Simulation summary

Compound, Space group, Method, Result, experiment
germanium monosulfide (GeS), "R3m, No. 160", PET-OMat-S (machine-learned potential), volume per atom 21.1 Å3/atom, GeS (Pnma): volume = 20.54 Å³/atom (diffraction)
manganese arsenide (MnAs), "Pnma, No. 62", LAK, magnetic moment 1.20 μB/atom, "MnAs (NiAs type, P63/mmc): saturation moment per atom = 1.7 μB"